Simulation summary

We ran DFT-PBEsol on corundum-type In2O3 (R-3c) and found that its calculated widest gap in the density of states around EF is 1.086 eV and its calculated energy gap between occupied and unoccupied states is 1.086 eV. Experiment gives it an optical gap of 3.7 eV (corundum (α)).
We ran DFT-HSE06 on H substituting for O (site 2 of 2) in YBiV2O8 (I-4m2) (4.17% H) and found that its calculated widest gap in the density of states around EF is 2.717 eV, its calculated energy gap between occupied and unoccupied states is 2.717 eV and its total magnetization of the cell is 1 μ_B. Experimentally, undoped Bi0.5Y0.5VO4 (alloy, I41/amd) has a band gap of 2.7 eV (diffuse reflectance onset).